Simulation summary

Ti3CN [R3m, #160] by PET-OMat-S (machine-learned potential) (remark: doubtful: the cell is unstable against strain in DFT) -> elastic constant C44 39.89 GPa, Poisson's ratio (Hill average) 0.297, longitudinal speed of sound in a polycrystal 7.573 km/s, transverse speed of sound in a polycrystal 4.067 km/s, elastic Debye temperature 595.2 K
NbVN2 [P-6m2, #187] by PET-OMAD-S (machine-learned potential) -> elastic constant C44 199.9 GPa, Poisson's ratio (Hill average) 0.220, longitudinal speed of sound in a polycrystal 8.862 km/s, transverse speed of sound in a polycrystal 5.312 km/s, elastic Debye temperature 823.9 K
rock-salt strontium monotelluride [Fm-3m, #225] by DFT (PBEsol) -> elastic constant C44 14.87 GPa, Poisson's ratio (Hill average) 0.245, longitudinal speed of sound in a polycrystal 3.621 km/s, transverse speed of sound in a polycrystal 2.103 km/s, elastic Debye temperature 210.3 K
Ga3NP2 [P3m1, #156] by PET-OMAD-S (machine-learned potential) -> elastic constant C44 44.22 GPa, Poisson's ratio (Hill average) 0.283, Vickers hardness (empirical estimate) 7.364 GPa, longitudinal speed of sound in a polycrystal 5.897 km/s, transverse speed of sound in a polycrystal 3.244 km/s, elastic Debye temperature 418.4 K
L12 Ni3Sn [Pm-3m] by DFT (PBEsol) -> elastic constant C44 109.8 GPa, Poisson's ratio (Hill average) 0.298, longitudinal speed of sound in a polycrystal 5.590 km/s, transverse speed of sound in a polycrystal 3.001 km/s, elastic Debye temperature 430.6 K
ordered NiGe0.25Si0.75 [R3, #146] by PET-OMAD-S (machine-learned potential) -> elastic constant C44 25.73 GPa, Poisson's ratio (Hill average) 0.402, longitudinal speed of sound in a polycrystal 5.536 km/s, transverse speed of sound in a polycrystal 2.240 km/s, elastic Debye temperature 334.1 K
face-centered cubic platinum by DFT (PBEsol) -> elastic constant C44 78.22 GPa, Poisson's ratio (Hill average) 0.395, longitudinal speed of sound in a polycrystal 4.185 km/s, transverse speed of sound in a polycrystal 1.744 km/s, elastic Debye temperature 238.1 K [experimental value: C44 77 GPa (extrapolated to 0 K), Poisson's ratio 0.38 (polycrystal, 295 K), longitudinal speed of sound 3.96 km/s (polycrystal, 293 K), transverse speed of sound 1690 m/s (fcc), Debye temperature 230 K (approximate value)]
Ru2GeSi [P4/mmm] by MACE-MPA-0 (machine-learned potential) -> elastic constant C44 74.92 GPa, Poisson's ratio (Hill average) 0.346, longitudinal speed of sound in a polycrystal 6.611 km/s, transverse speed of sound in a polycrystal 3.206 km/s, elastic Debye temperature 453.8 K